How well do first-principles methods describe C2O3F2 (P212121)?

### Volume
| source | value | notes |
|---|---|---|
| r2SCAN+rVV10 | 12.17 Å³/atom | calculated |
| measured | 13.26 Å³/atom | diffraction |